Formula; Space group; System; Theory; Result; experiment
Sn3MnLi2O8; R-3m; -; r²SCAN+U; E_form -2.02 eV per atom; -
OsNaSiO5 (110) surface; C2/c; -; r²SCAN; surface energy per unit area 1.19 J/m²; -
Ca3SiSe5; C2; -; r²SCAN; average volume per atom 28.0 Å³/atom; -
NbAlPtO6; P-1; -; r²SCAN; "density 7.35 g/cm^3; E_compound − E_competing phases 30 meV per atom; atomization energy per atom 5.88 eV per atom"; -
WOsNaO6; R3; -; HSE06; "maximum atomic magnetic moment μ_max 1.16 μ_B; magnetisation μ0M 0.00 T; energetic preference for ferromagnetism over the lowest-lying alternative ordering -243.4 meV per magnetic atom"; -
Mn2La3N6; I4/mmm; -; PBEsol; calculated energy band gap 0.00 eV; -
LiNa5B6O12; C2; -; r²SCAN; "density 3.17 g/cm^3; E_compound − E_competing phases 78 meV per atom"; -
Ba2La4Al3Ti2WO18; P-3; -; HSE06; average volume per atom 11.8 Å³/atom; -
AlFeMnTi; F-43m; double counting: fixed, bands: r2scan, kelvin: 600; r²SCAN+DMFT at 600 K with a fixed double counting; spectral weight on magnetic ions normalised to the total at the poorer edge of the DMFT energy gap, assigned 0 if there is no gap or a broad band sets it 0.00 %; -
ScHfGe2N5; Pnma; -; r²SCAN; "density 6.08 g/cm^3; atomization energy per atom 5.69 eV per atom"; -
LaTa7O19; P-6c2; -; r²SCAN; "density 8.40 g/cm^3; E_compound − E_competing phases -14 meV per atom; atomization energy per atom 7.42 eV per atom"; -
Nb2TaTe5; C2/m; -; r²SCAN+rVV10; E_form -0.49 eV per atom; -
β-TaON; P21/c; -; HSE06; average volume per atom 10.6 Å³/atom; volume = 10.76 Å³/atom (diffraction)
PtZnAg2S4; P1; -; r²SCAN+rVV10; average volume per atom 19.5 Å³/atom; -
Li2Mn(CO3)2(O2); P-1; -; r²SCAN+U; average volume per atom 10.0 Å³/atom; -
InFeZnO4; P4_122; -; r²SCAN+U; "density 6.08 g/cm^3; E_compound − E_competing phases 29 meV per atom"; -